Computed values

Formula & Symmetry & System & Functional & Remark & Result & observed \\
\hline
tantalum niobium nitride TaNbN$_{2}$ & No. 51 & 1 + 1 superlattice & r²SCAN-L & doubtful: it includes the strain energy of another functional's geometry & formation enthalpy -1.2 eV per atom & - \\
Na2Sr2ZnHgBi2 & P-4m2 & 3 + 3 superlattice & DFT-r2SCAN & - & conduction-band effective mass 0.21 m₀ & - \\
calcium silver gold oxide Ca$_{4}$AgAuO$_{6}$ & No. 12 & 1 + 1 superlattice & DFT-r2SCAN & - & average distance from Ag to its 4 nearest neighbors 2.250 Å; average distance from Au to its 4 nearest neighbors 2.208 Å & - \\
MnTe & Fm-3m & - & DFT-HSE06 & not the ground state & near-Fermi-level density of states (DOS, window half-width ≈ 0.4 eV) 0.157 states/eV per atom; DOS spin polarization near E$_{F}$ 42.46 %; highest spin moment of any atom 4.486 μ_B & MnTe (NiAs type, P63/mmc): ordered moment = 5 μB (for Mn) \\
UPt4Sn & F-43m & - & DFT (LDA) & doubtful: it includes the strain energy of another functional's geometry & formation enthalpy -0.5 eV per atom & - \\
LaFI$_{2}$ & - & two-dimensional (2D) nanosheet, two layers, parallel, I over I & PET-MAD-S 1.6+D3(BJ) (machine-learned potential) & - & interlayer binding energy E$_{b}$ of the two sheets 0.141 J m-2 & - \\
Li2Nb2FeRuPb2 & P-4m2 & 1 + 1 superlattice & DFT-HSE06 & - & crystallographic density D$_{x}$ 10.43 g/cm³; ⟨d$_{NN}$⟩ 2.692 Å; cell parameter a 4.420 Å; lattice parameter c 6.282 Å; average distance from Ru to its 8 nearest neighbors 2.738 Å; average distance from Fe to its 8 nearest neighbors 2.685 Å & - \\
Mn-Mo-Ir compound MnMoIr$_{6}$ & No. 187 & 1 + 1 superlattice & DFT-r2SCAN & - & calculated band gap E$_{g}$ 0.0 eV & - \\
magnesium scandium nitride Mg$_{2}$ScN & No. 166 & - & DFT-HSE06 & - & atomic volume 18 Å³/atom & - \\
titanium vanadium boride TiVB$_{2}$ & No. 38 & 3 + 3 superlattice & DFT-r2SCAN & - & formation enthalpy -0.9 eV per atom & - \\
Rh$_{2}$La$_{2}$B$_{2}$CN & No. 99 & 1 + 1 superlattice & DFT-r2SCAN & - & near-Fermi-level density of states (DOS, window half-width ≈ 0.4 eV) 0.301 states/eV per atom & - \\
beta-CuRbC$_{2}$ & - & - & DFT-r2SCAN & - & crystallographic density D$_{x}$ 2.883 g/cm³; ⟨d$_{NN}$⟩ 1.893 Å; cell parameter a 4.503 Å; lattice parameter c 4.914 Å; average distance from Cu to its 2 nearest neighbors 1.833 Å & a = 4.431, c = 4.934 Å (10 K, time-of-flight neutron powder diffraction) \\
LaCmBr$_{3}$Cl$_{3}$ & No. 174 & 1 + 1 superlattice & DFT-r2SCAN & - & total magnetic moment per atom 0.9 μB/atom & - \\
Sc$_{2}$TeSe & No. 160 & - & DFT-r2SCAN & - & near-Fermi-level density of states (DOS, window half-width ≈ 0.4 eV) 0.450 states/eV per atom & - \\
Al$_{3}$CuAg$_{2}$WMo & No. 99 & 1 + 1 superlattice & DFT (LDA) & doubtful: it includes the strain energy of another functional's geometry & formation enthalpy 0.2 eV per atom & - \\
Mn-Cu-Zn-Ga compound MnCu$_{4}$ZnGa$_{2}$ & No. 123 & - & PBEsol+DMFT & - & largest lasting magnetic moment of any d shell in the paramagnetic regime 3.174 μ_B; max. instantaneous d moment 3.379 μ_B & - \\
tetragonal Mo2B & I4/mcm & - & DFT-HSE06 & - & near-Fermi-level density of states (DOS, window half-width ≈ 0.4 eV) 0.479 states/eV per atom & - \\
Mg-Pt-Ga compound MgPtGa & No. 194 & - & DFT-PBEsol & - & calculated band gap E$_{g}$ 0.0 eV & - \\
InSb$_{2}$Te$_{4}$ & - & two-dimensional (2D) nanosheet & optPBE-vdW & doubtful & near-Fermi-level density of states (DOS, window half-width ≈ 0.2 eV) 0.583 states/eV per atom & - \\
cobalt nickel silicide CoNiSi$_{2}$ & No. 11 & 1 + 1 superlattice & DFT-HSE06 & - & calculated band gap E$_{g}$ 0.0 eV & - \\
Ca2Mg4Se3S3 & P2/c & 2 + 2 superlattice & DFT-PBEsol & - & directionally averaged hole effective mass (harmonic mean) 0.449 m₀ & - \\
CoRu2Sb & P4/mmm & - & DFT-r2SCAN & not the ground state & near-Fermi-level density of states (DOS, window half-width ≈ 0.4 eV) 0.659 states/eV per atom; DOS spin polarization near E$_{F}$ -12.03 %; highest spin moment of any atom 2.199 μ_B & - \\
TiRh2Si & I4/mmm & - & PBEsol+DMFT & - & calculated band gap E$_{g}$ 0.0 eV & - \\
L12 Pt3Pb & Pm-3m & - & RPA@r²SCAN & - & formation enthalpy -0.2 eV per atom & - \\
MnCuNaTeSe & No. 156 & 1 + 1 superlattice & DFT-PBEsol & - & G$_{VRH}$ 16.86 GPa; VRH Young's modulus 44.05 GPa; c$_{11}$ 71.03 GPa; c$_{12}$ 32.46 GPa; c$_{13}$ 21.79 GPa; c$_{33}$ 53.24 GPa & - \\
CuGeAsS & No. 160 & - & MACE-MPA-0 (machine-learned potential) & - & formation enthalpy -0.2 eV per atom & - \\
Ir$_{2}$LaAsSi & No. 107 & - & MACE-MPA-0 (machine-learned potential) & - & formation enthalpy -0.9 eV per atom & - \\
ZrGe & Pnma & - & DFT-PBEsol & - & formation enthalpy -0.9 eV per atom & - \\
lithium samarium telluride LiSmTe$_{2}$ & No. 166 & - & PET-OMat-S (machine-learned potential) & - & formation enthalpy -1.3 eV per atom & - \\
Zn$_{2}$Cs$_{2}$AsP & No. 164 & 2 + 2 superlattice & WC & - & calculated band gap E$_{g}$ 0.3 eV & - \\
rubidium platinum selenide Rb$_{2}$Pt$_{3}$Se$_{4}$ & No. 69 & - & WC & doubtful: it includes the strain energy of another functional's geometry & formation enthalpy -0.7 eV per atom & - \\
cubic perovskite NbBaO$_{3}$ & - & - & DFT-r2SCAN & - & atomic volume 14 Å³/atom & volume = 13.18 Å³/atom (diffraction) \\